| compound | space group | case | observed | functional | remark | result |
|---|---|---|---|---|---|---|
| orthorhombic perovskite barium titanate | - | (100) in-plane biaxial strain of +1.2% | unstrained BaTiO3 (Amm2): volume = 12.85 Å³/atom (diffraction) | DFT (r2SCAN) | - | volume 13.3 Å³/atom |
| CoRh6Mn | P-6m2 | - | - | DFT-PBE | - | calculated band gap 0.00 eV |
| Al2Co | P-3m1 | at a pressure of 2 GPa | - | DFT-PBEsol | - | lowest optical phonon at the zone centre (negative if imaginary) 177.6 cm⁻¹ |
| manganese telluride | - | nanosheet, using the CuTe cell parameters | - | LDA (VWN) | - | density of states within about 0.2 eV of the Fermi level 0.862 states/eV per atom; spin polarisation near the Fermi level 54.05 %; largest spin moment on one atom 1.504 μB |
| Sn3SSe5 | P3m1 | - | - | PBE+D3(BJ) | - | mean electron mass 0.28 m_e |
| divanadium hydride | C222 | (100) in-plane biaxial strain of -2.4% | - | DFT (r2SCAN) | - | lattice constant a 3.148 Å; lattice constant b 4.248 Å; lattice constant c 4.252 Å; density 6.011 g/cm³; mean distance to the nearest neighbour 1.751 Å; shortest distance from V to its first shell of neighbours 1.751 Å |
| HgLa4ZnSe8 | I-4 | (001) in-plane biaxial strain of +2% | - | PET-OMat-S (machine-learned potential) | - | volume 33.1 Å³/atom |
| CdGe2Br6 | P-3m1 | - | - | rVV10 | - | shear modulus (Hill average) 9.72 GPa; Young's modulus (Hill average) 25.36 GPa; elastic constant C11 44.82 GPa; elastic constant C12 16.99 GPa; elastic constant C13 12.54 GPa |
| InGaN2 | R3m | +1% uniaxial strain along [0001], other dimensions held | - | DFT-PBEsol | - | mean distance to the nearest neighbour 2.000 Å; shortest distance from In to its first shell of neighbours 2.113 Å; longest distance from In to its first shell of neighbours 2.180 Å |
| NiCoSi2Sb2 | R3m | - | - | DFT (LDA) | - | density of states within about 0.2 eV of the Fermi level 0.458 states/eV per atom |
| Sn2Ag3Ni3 | Pm | - | - | DFT-PBEsol | - | energy of formation 0.14 eV/atom |
| TiSiGe | C2/m | (001) plane strained biaxially by +2.4%, remaining dimensions unchanged | - | DFT (LDA) | - | calculated band gap 0.00 eV |
| AlNi2Ti2P | R3m | - | - | PET-OMat-S+D3(BJ) (machine-learned potential) | - | shear modulus (Hill average) 85.81 GPa; Young's modulus (Hill average) 215.9 GPa; elastic constant C11 260.0 GPa; elastic constant C12 95.97 GPa; elastic constant C13 88.70 GPa; elastic constant C33 273.0 GPa |
| HgLi3 | Fm-3m | - | - | DFT-PBEsol | without LO-TO splitting | top optical phonon 361 cm-1 |
| YAlN2 | I41/amd | - | - | DFT (LDA) | doubtful: it includes the strain energy of another functional's geometry | energy of formation -1.63 eV/atom |
| Cu2Si | P63/mmc | at a pressure of 6 GPa | - | DFT (LDA) | - | volume 11.4 Å³/atom |
| GeSi2O6 | C222 | using the SnSi2O6 cell parameters | - | DFT-PBE | doubtful | hole mass (harmonic mean over directions) 3.157 m_e |
| Zn3Cs2N2Se | P6/mmm | using the Cs2Zn3N2S cell parameters | - | PBE+D3(BJ) | - | calculated smallest direct gap 0.360 eV |
| LaH2F | P6/mmm | uniaxially strained by -0.8% along [11-20] | - | DFT-PBEsol | - | energy relative to the unstrained cell 0.428 meV/atom; uniaxial stress, positive in tension -0.797 GPa |
| alpha-titanium | - | (0001) in-plane biaxial strain of +1% | unstrained Ti (P63/mmc): volume = 17.66 Å³/atom (diffraction) | DFT-PBE | - | volume 17.6 Å³/atom |
| TlCl | Fm-3m | - | TlCl (CsCl structure, Pm-3m): smallest direct gap = 3.41 eV (4.2 K, X6+ to X6-) | HSE06@PBE | - | calculated smallest direct gap 3.251 eV |
| Mo2W2S7Se | P3m1 | (0001) in-plane biaxial strain of -1.5% | - | GFN1-xTB (tight binding) | - | volume 17.1 Å³/atom |
| ordered In0.5Ga1.5O3 | R3 | uniaxially strained by -0.75% along [0001] | - | GFN1-xTB (tight binding) | - | volume 11.0 Å³/atom |
| CsAu3SbCl | P3m1 | - | - | DFT-PBE | - | volume 35.8 Å³/atom |